According to DFT (PBE), the (100) surface of SnSiO4 (space group Pmn21) (8.9 Å film) has a computed E<sub>gap</sub> of 0.4 eV.
At the DFT-LDA level, trigonal CdHg<sub>2</sub>SeTe<sub>2</sub>(11-20) (space group #156) (9.2 Å film) shows a computed E<sub>gap</sub> of 0.9 eV.
When Hf3SeS5 (alloy, P-3m1) is measured, the band gap is 1.73 eV (300 K, optical absorption edge). At the revPBE level, trigonal Hf<sub>3</sub>SeS<sub>5</sub> (space group #157) shows a computed E<sub>gap</sub> of 0.8 eV.
When bulk CsI (Pm-3m) is measured, the band gap is 6.2 eV. According to revPBE+D3, CsCl-type caesium iodide(110) (space group #221) (9.9 Å film) has a computed E<sub>gap</sub> of 3.4 eV.
According to vdW-DF-C09, rhombohedral TiNbCN(11-20) (space group #160) (7.7 Å film) has a computed E<sub>gap</sub> of 0.0 eV.
According to DFT (PBE), monoclinic PtPdF<sub>8</sub>(100) (space group #5) (6.7 Å film) (remark: doubtful: the gap is so narrow that the bands may be crossed or inverted) has a computed E<sub>gap</sub> of 0.1 eV.
At the DFT (PBEsol) level, trigonal InAl<sub>2</sub>P<sub>3</sub>(11-20) (space group #156) (7.9 Å film) shows a computed E<sub>gap</sub> of 1.3 eV.
At the DFT (PBE) level, orthorhombic B<sub>3</sub>As<sub>2</sub>Sb(100) (space group #44) (5.2 Å film) shows a computed E<sub>gap</sub> of 0.0 eV.
According to HSE06@PBE, GeSi5N8 (space group Pm) has a computed E<sub>gap</sub> of 5.6 eV.
According to r2SCAN meta-GGA, a (100) slab of orthorhombic manganese(II) selenite (MnSeO<sub>3</sub>) (space group #62) (9.0 Å film) (remark: not the ground state) has a computed E<sub>gap</sub> of 2.0 eV.
Experiment gives bulk CdO (Fm-3m) an optical gap of 2.5 eV (direct). According to PBEsol+SOC, a (110) slab of cubic cadmium monoxide (CdO) (space group #225) (9.9 Å film) has a computed E<sub>gap</sub> of 0.0 eV.
According to DFT-LDA, orthorhombic NiZnAs<sub>2</sub>Te<sub>2</sub>(100) (space group #31) (8.7 Å film) has a computed E<sub>gap</sub> of 0.0 eV.